Task: estimate the PET-OMAD-S (machine-learned potential) result for CaAgSb (F-43m, #216).
Answer: formation energy per atom -0.7 eV atom⁻¹

Q: What does RS-DDH+SOC give for BiInSb<sub>2</sub>S<sub>6</sub> (Cm, #8) (under an applied pressure of 4 GPa)?
A: The computed direct band gap is 0.907 eV.

Q: What does PBEsol give for BaZnCd (C2/m, #12)?
A: The minimum optical phonon frequency ω<sub>min</sub> at the Γ point (imaginary modes negative) is 49.09 1/cm, the total EPC strength λ is 0.421 and the mean free path of electrons at 300 K is 5.652 nm.

Q: What does rVV10 give for Sb<sub>4</sub>Se<sub>4</sub>TeS (P2/m, #10) (remark: without LO-TO splitting)?
A: The highest phonon wavenumber at q = 0 (without LO–TO splitting) is 190 1/cm.

Q: What does PBEsol give for Cd<sub>2</sub>Zn<sub>3</sub>S<sub>2</sub>Te<sub>3</sub> (R3m, #160) (remark: without LO-TO splitting)?
A: The highest phonon wavenumber at q = 0 (without LO–TO splitting) is 311 1/cm.

Task: estimate the PBEsol+DMFT result for ZnCrP2O7 (P1).
Answer: long-time d-shell moment in the paramagnet (maximum over sites) 3.914 μB and highest instantaneous on-site magnetic moment of the d electrons 3.957 μB

Task: estimate the PBEsol result for LaScRu (P4/nmm, #129).
Answer: atomic volume 22 A^3/atom

Task: estimate the r²SCAN-L result for BaPdSb (P-6m2, #187).
Answer: formation energy per atom -1.0 eV atom⁻¹

Q: What does HSE06 give for Ca<sub>6</sub>NiPd<sub>2</sub>In<sub>3</sub> (Cmmm, #65)?
A: The density of states within about 0.4 eV of the Fermi energy is 0.433 states/eV per atom, the frequency of the highest optical mode at Γ in the computed cell is 207.9 1/cm and the formation energy referenced to the P4/mmm phases of Ca<sub>2</sub>PdIn and Ca<sub>2</sub>NiIn is 2.854 meV/atom.

Task: estimate the MACE-MPA-0 (machine-learned potential) result for YInSe2 (R-3m).
Answer: frequency of the highest optical mode at Γ in the computed cell 201.0 1/cm

Task: estimate the MS1 result for BaAgGa3 (I4mm).
Answer: density of states within about 0.2 eV of the Fermi energy 0.412 states/eV per atom

Q: What does r2SCAN give for Hf<sub>2</sub>PdH<sub>2</sub> (I4/mmm, #139)?
A: The lattice parameter a is 3.208 Å, the cell parameter along the c axis is 12.12 Å, the density ρ is 12.39 g/cc and the mean NN distance is 2.225 Å.

Q: What does r2SCAN give for YRh<sub>3</sub>Al<sub>2</sub> (P6/mmm, #191) (fixed YCu<sub>3</sub>Al<sub>2</sub> cell)?
A: The ρλ figure of merit for c-axis transport is 5.627 10⁻¹⁶ Ω m².

Task: estimate the PBEsol+DMFT result for MgCuNiAl (F-43m) (on the lattice of MgPtNiAl).
Answer: long-time d-shell moment in the paramagnet (maximum over sites) 0.054 μB, highest instantaneous on-site magnetic moment of the d electrons 0.903 μB and quasiparticle mass renormalization 1.140

Task: estimate the r2SCAN result for Ca<sub>4</sub>Pt (Pm-3m, #221).
Answer: atomic volume 36 A^3/atom

Q: What does LDA give for AlBN<sub>2</sub> (Pmc2<sub>1</sub>, #26) (-3.6% biaxial strain parallel to (100), zero out-of-plane strain)?
A: The computed direct band gap is 4.727 eV.

Q: What does r2SCAN give for CaOsPtSi2 (I-4m2) (remark: without LO-TO splitting)?
A: The highest phonon wavenumber at q = 0 (without LO–TO splitting) is 444 1/cm.

Experiment gives CsI (Pm-3m) a volume of 47.62 Å³/atom (diffraction).
Q: What does MS0 give for CsI (Fm-3m)?
A: The atomic volume is 60 A^3/atom.

Q: What does rVV10 give for AgSbS2 (Pnma)?
A: The bulk modulus K is 37 GPa.

Q: What does r2SCAN give for BeZn2Te3 (Imm2)?
A: The atomic volume is 26 A^3/atom.

Q: What does HSE06 give for GaIn<sub>2</sub>B<sub>2</sub>As<sub>5</sub> (Cm, #8) (remark: doubtful)?
A: The electron effective mass is 0.24 m_e.

Task: estimate the vdW-DF2 result for Ga<sub>2</sub>TeSe<sub>2</sub> (Cm, #8).
Answer: computed VBM–CBM gap 0.0 eV

Q: What does PET-OMAD-S+D3(BJ) (machine-learned potential) give for NaLiCuPS<sub>4</sub> (I-4, #82) (remark: doubtful: it relaxed to a cell whose proportions differ from the given one's by over 8%)?
A: The elastic modulus C<sub>44</sub> is 25.27 GPa, the frequency of the highest optical mode at Γ in the computed cell is 533.4 1/cm, the Poisson's ratio ν<sub>H</sub> in the Hill approximation is 0.329, the longitudinal sound velocity v<sub>l</sub> (polycrystalline) is 4.784 km/s, the isotropic aggregate V<sub>S</sub> is 2.415 km/s and the θ<sub>D</sub>^el is 307.7 K.

Q: What does PET-MAD-S 1.6 (machine-learned potential) give for B7P2As3Sb2 (R3m) (+1.2% biaxial strain in the (11-20) plane)?
A: The minimum optical phonon frequency ω<sub>min</sub> at the Γ point (imaginary modes negative) is 63.37 1/cm.